Ni, (001) film, about 9 Å thick, with Pd for the outermost Ni by PBE => calculated band gap 0.00 eV
In4GaP5 in Cm by PBEsol => calculated widest gap near the Fermi level 0.473 eV, calculated gap between filled and empty levels 0.473 eV; vs experimental value: Ga0.2In0.8P (alloy, F-43m): band gap 1.54 eV (single crystal, 300 K, direct, absorption)
FeNiB2 in Pmn21, (010) surface, 5.1 Å film by revPBE => work function 4.13 eV
KLaTi2O6(100) surface in I-42m, 8.2 Å thick film by PBEsol => calculated band gap 2.34 eV
Ti2ZnSi in Pmmm, (110) surface, 4.5 Å film by PBEsol => surface energy 2.01 J/m²
Al4PAs2Sb in Pmm2, phosphorus-site sulfur, 1/4 substitution by PBEsol (remark: doubtful) => net spin moment of the cell 0.315 μB, largest spin moment on one atom 0.008 μB
PtNiGeSi in Pmc21, (010) surface, 6.0 Å film by PBEsol (remark: doubtful: it includes the strain energy of another functional's geometry) => surface energy 2.09 J/m²
Ba3Al2Si2 in Immm by PBEsol => volume 30.4 Å³ per atom; vs experimental value: volume 29.86 Å³/atom (diffraction)
NaLiTa2O6 in Cmmm by MACE-MPA-0 (machine-learned potential) => shear modulus (Hill average) 104.0 GPa, Young's modulus (Hill average) 251.5 GPa, highest zone-centre vibration of the computed cell 895.7 cm⁻¹
CrOBr (chromium oxybromide) in Pmmn by LDA => volume 16.5 Å³ per atom; vs experimental value: volume 17.40 Å³/atom (diffraction)
Sr4Zr2SnPbO12 in P4/m by PBE => density 6.094 g/cm³, mean distance to the nearest neighbour 2.196 Å, lattice constant a 5.833 Å, lattice constant c 8.417 Å, mean distance from Sn to its 6 nearest neighbours 2.090 Å, mean distance from Pb to its 6 nearest neighbours 2.174 Å
Ge2N2O in Cmc21 by r2SCAN => lattice constant a 9.340 Å, lattice constant b 5.782 Å, lattice constant c 5.130 Å, density 4.537 g/cm³, mean distance to the nearest neighbour 1.787 Å, shortest distance between two atoms 1.762 Å; vs experimental value: a = 9.312, b = 5.755, c = 5.105 Å (diffraction, on the paper's own axes)
HfNbC2(010) surface in Pmmn, 6.9 Å thick film by WC => work function 3.66 eV
cubic nickel diarsenide, neutral nickel-site vacancy, 24-atom supercell, As-rich conditions by PBE => formation energy 1.99 eV
2H-SnS2 in P-3m1, sheet, 3 layers by LDA => electron affinity 5.58 eV; vs experimental value: SnS2 (P-3m1): electron affinity 4.24 eV
face-centered cubic titanium(110) surface, 5.7 Å thick film by MEAM (force field) => surface energy 2.58 J/m²; vs experimental value: Ti (P63/mmc): mean surface energy 1.7 J/m²